Within HSE, LiBS<sub>2</sub> (lithium metathioborate) (space group I-42d) is found to have a formation enthalpy of -0.89 eV/atom.

The (112) facet of TlCuZn<sub>14</sub>S<sub>16</sub> (space group I-42m) was studied in r²SCAN (remark: may be polar), where its surface formation energy equals 0.69 J m⁻².

Cs<sub>7</sub>CuPt<sub>4</sub>Br<sub>8</sub>Cl<sub>16</sub> (space group Cmm2) was studied in HSEsol, where its mean atomic volume equals 31.3 Å^3/atom.

Within r²SCAN, the (031) facet of MnFeB (space group Fmmm) is found to have a surface formation energy of 2.57 J m⁻².

Within r²SCAN, Sc<sub>2</sub>Te<sub>2</sub>S (space group R-3m) is found to have a mean atomic volume of 27.0 Å^3/atom.

CsWNSe<sub>2</sub> (space group Pbcm) was studied in r2SCAN+rVV10, where its formation enthalpy equals -0.81 eV/atom.

Within r2SCAN+U, GaCrO3 (space group R32) is found to have a mass per unit volume of 5.81 g/cc and an energy above the convex hull of competing phases of 24 meV atom⁻¹.

Within r2SCAN+U, Li<sub>3</sub>Fe<sub>5</sub>O<sub>8</sub> (space group P2<sub>1</sub>/m) is found to have a bulk modulus B of 142 GPa.

Within r²SCAN, Zr<sub>3</sub>Si<sub>4</sub>SbSe (space group Amm2) is found to have a bulk modulus B of 118 GPa.

Within r2SCAN+rVV10, the (010) facet of Pb<sub>4</sub>Bi<sub>5</sub>Te<sub>5</sub> (space group Imm2) is found to have a surface formation energy of 0.35 J m⁻².

Ag<sub>5</sub>Cd<sub>3</sub>Al<sub>4</sub> (space group P-6m2) was studied in GGA-PBEsol, where its theoretical bandgap energy equals 0.00 eV.

Ba<sub>4</sub>O(O<sub>2</sub>)<sub>3</sub> (space group P4mm) was studied in HSE, where its formation enthalpy equals -2.03 eV/atom.

Within r²SCAN, CoPt2 (space group P-3m1) is found to have a mean atomic volume of 14.1 Å^3/atom.

The (31-1) facet of CoAl<sub>3</sub> (space group C2/m) (no spin) was studied in r²SCAN, where its surface formation energy equals 1.67 J m⁻².

Ba<sub>9</sub>Ni<sub>4</sub>Sn<sub>5</sub>O<sub>27</sub> (space group Cm) was studied in HSE, where its theoretical bandgap energy equals 3.30 eV.

Within r²SCAN, a neutral missing magnesium atom in LiMgAlS<sub>3</sub> (space group Cc) is found to have a vacancy-induced change in total magnetic moment of 2 μ_B.

Within r2SCAN+rVV10, CaMg<sub>8</sub>Hg<sub>22</sub>RuSe<sub>32</sub> (space group P-42m) is found to have a mass per unit volume of 6.71 g/cc, an energy above the convex hull of competing phases of 91 meV atom⁻¹, a cohesive energy E<sub>c</sub> of 2.51 eV/atom and a DOS at the Fermi level of 0.00 per eV per atom.

Within r²SCAN, La<sub>3</sub>BiO<sub>4</sub>Se<sub>3</sub> (space group Amm2) is found to have a hydrogenic donor ionization energy E<sub>D</sub> of 6.4 meV, an effective donor Bohr radius a<sub>D</sub> of 24.5 Å and an effective static dielectric constant seen by a point charge of 43.9.

Within first-order quasi-harmonic phonons in HSE06 (with r2SCAN's k-mesh correction), BiZn<sub>6</sub>IO<sub>12</sub> (space group R-3) is found to have a HSE06 volume at 300 K including vibrational effects of 11.93 Å^3/atom and a fraction of the positive contribution to thermal expansion canceled by modes with negative Grüneisen parameters at 300 K (HSE06) of 3 %.

Within r²SCAN, Ni3Pd2Au (space group P-1) is found to have a mean atomic volume of 13.3 Å^3/atom.

orthorhombic strontium bismuth tantalate (space group Cmc2<sub>1</sub>) was studied in HSE, where its theoretical minimum direct band gap equals 3.78 eV and its theoretical band gap with SOC equals 3.77 eV. When it is measured, the band gap is 3.94 eV (photoconductivity).

The (001) facet of Ir<sub>2</sub>AgP<sub>2</sub>Cl (space group I4/mmm) was studied in RPBE, where its H adsorption energy (RPBE) equals 0.21 eV.

Sr<sub>4</sub>RhSn<sub>2</sub>O<sub>10</sub> (space group P2<sub>1</sub>/c) was studied in r²SCAN, where its bulk modulus B equals 145 GPa.

Within r²SCAN, La<sub>17</sub>GdO<sub>24</sub>ICl<sub>5</sub> (space group P1) (remark: the magnetic order is undecided) is found to have a maximum local magnetic moment of 6.90 μ_B, a magnetisation μ<sub>0M</sub> of 0.08 T and an energetic preference for ferromagnetism over the lowest-lying alternative ordering of 0.0 meV per magnetic atom.

The (110) facet of B2 ruthenium aluminide was studied in r²SCAN, where its surface formation energy equals 2.44 J m⁻².

The (100) facet of ZnSn<sub>3</sub>O<sub>7</sub> (space group P2/m) was studied in r²SCAN, where its surface formation energy equals 1.02 J m⁻².

Within r²SCAN, HgZn<sub>2</sub>Ge<sub>3</sub>I<sub>12</sub> (space group P1) is found to have a formation enthalpy of -0.43 eV/atom.

CrSiF6 (space group P-1) was studied in r2SCAN+U+rVV10 (remark: the magnetic order is undecided), where its maximum local magnetic moment equals 3.18 μ_B, its magnetisation μ<sub>0M</sub> equals 0.52 T and its energetic preference for ferromagnetism over the lowest-lying alternative ordering equals 0.0 meV per magnetic atom.

vacancy-ordered double perovskite cesium titanium iodide was studied in HSE, where its theoretical bandgap energy equals 1.87 eV. In experiments on it, the optical gap is 1.02 eV (powder, indirect optical onset).

Within GLLB-SC, CaMgTe<sub>2</sub> (space group R-3m) is found to have a theoretical E<sub>g</sub> (GLLB-SC) of 3.37 eV.

Within HSE, SrHf4N6 (space group Cmcm) is found to have a theoretical bandgap energy of 1.35 eV.

Within r²SCAN, Ag2ZnSnS4 (space group I-42m) is found to have a mass per unit volume of 4.78 g/cc, an energy above the convex hull of competing phases of 20 meV atom⁻¹ and a cohesive energy E<sub>c</sub> of 3.27 eV/atom. In the lab, Ag2ZnSnS4 (pirquitasite, I-4) shows a density of 4.822 g/cm³ (X-ray density, natural mineral).